First-principles data

compound	symmetry	system	method	remark	net magnetic moment [μB per atom]	experimental value
Sr2Eu3Ge10	P-3m1	-	PBE+U	-	0.47	-
orthorhombic Ni$_3$Fe	#59	-	r2SCAN	-	1.27	Ni3Fe (Cu3Au type, Pm-3m): saturation moment per atom = 1.2 μB (ordered, approximate)
cubic Sr$_2$MnFeO$_6$	#225	-	PBEsol	-	0.69	-
tetragonal Co$_2$OS	#115	AFM, alternating (110) planes	PBE	-	0.00	-
L10 NiPt	-	-	TPSS	-	0.56	Ni0.5Pt0.5 (alloy, Fm-3m): saturation moment per atom = 0.22 μB (average moment per atom)
Fe2S2Se	-	sheet	WC	not the ground state; doubtful	0.33	-
monoclinic RuCoSn$_2$	#4	ε$_{biax}$ = -1% in the (010) plane	PBE	-	0.26	-
hexagonal Co$_2$IrNiAs$_2$	#189	ε$_{biax}$ = -2% in the (0001) plane	PBE	-	0.18	-
tetragonal SrCoTeO$_2$	#123	-	PBE	-	0.00	-
cubic IrCoCuAl	#216	-	PBE	-	0.27	-
rhombohedral MnCdTe$_2$	#160	P = 2 GPa	LDA	not the ground state	1.25	-
V3S2Se4	-	sheet, on the lattice of Sn3S2Se4	LDA	-	0.35	-
cubic VMn$_2$Sn	#225	-	PBE	-	0.24	-
cubic manganese ditelluride	#205	-	PBEsol	-	0.99	-
LuNiSn4	Cmmm	-	PBE	-	0.00	-
BaSrLaRuO6	R3	-4.5% biaxial strain in the (0001) plane, other dimensions held	HSE06@PBE	-	0.30	-